Benchmark for Na2O2 (P-62m)

### Lattice constant a
| source | value | notes |
|---|---|---|
| lab | 6.22 Å | hexagonal |
| GGA-PBE | 6.279 Å | calculated |
| AM05 | 6.245 Å | calculated |
| LAK | 6.125 Å | calculated |
| r²SCAN+rVV10 | 6.13 Å | calculated |
| LDA | 6.057 Å | calculated |
| optB88-vdW | 6.2 Å | calculated |
| rev-vdW-DF2 | 6.216 Å | calculated |
| HSE06 | 6.186 Å | calculated |
| vdW-DF-cx | 6.245 Å | calculated |
| PBE0 | 6.182 Å | calculated |
| GGA-PBEsol | 6.201 Å | calculated |
| r²SCAN+D3 | 6.112 Å | calculated |
| revTPSS | 6.234 Å | calculated |
| r²SCAN | 6.156 Å | calculated |

### Volume
| source | value | notes |
|---|---|---|
| lab | 12.40 Å³/atom | diffraction |
| the RPA on the volume (on PBEsol's orbitals) | 12.34 Å³/atom | calculated |
| GGA-PBE | 12.83 Å³/atom | calculated |
| LAK | 11.92 Å³/atom | calculated |
| r²SCANh | 12.02 Å³/atom | calculated |
| HSEsol | 11.9 Å³/atom | calculated |
| GGA-PBEsol | 12.31 Å³/atom | calculated |
| MACE-MPA-0 (machine-learned potential) | 13.3 Å³/atom | calculated |
| HSE06 | 12.3 Å³/atom | calculated |
| r²SCAN | 12.13 Å³/atom | calculated |
| SCAN | 11.91 Å³/atom | calculated |
| r²SCAN+D3 | 11.87 Å³/atom | calculated |
| PBE0 | 12.28 Å³/atom | calculated |
| B3LYP | 12.47 Å³/atom | calculated |
| LDA | 11.44 Å³/atom | calculated |

### Formation energy
| source | value | notes |
|---|---|---|
| lab | -505 kJ/mol, or -1.31 eV/atom | formation enthalpy, 298 K |
| lab | -513.2 kJ/mol, or -1.33 eV/atom | formation enthalpy, hexagonal, 298 K |
| lab | -510 kJ/mol, or -1.32 eV/atom | formation enthalpy, hexagonal, 298 K |
| lab | -510.9 kJ/mol, or -1.324 eV/atom | formation enthalpy, 298 K |
| PET-MAD (a learned potential that was trained on r²SCAN), at its own relaxed structure and not DFT's | -1.211 eV/atom | calculated |
| PBE0 | -1.07 eV/atom | calculated |
| PET-OMATPES (a learned potential that was trained on r²SCAN), at its own relaxed structure and not DFT's | -1.215 eV/atom | calculated |
| revPBE | -0.946 eV/atom | calculated |
| HSEsol | -1.103 eV/atom | calculated |
| LDA | -1.295 eV/atom | calculated |
| r²SCAN+D4 | -1.223 eV/atom | calculated |
| r²SCAN+D3 | -1.254 eV/atom | calculated |
| GGA-PBE | -1.056 eV/atom | calculated |
| r²SCAN | -1.197 eV/atom | calculated |
| HSE06 | -1.059 eV/atom | calculated |
| RPA, on the r²SCAN structure | -1.31 eV/atom | calculated |
| BEEF-vdW | -1.123 eV/atom | calculated |
| GGA-PBEsol | -1.088 eV/atom | calculated |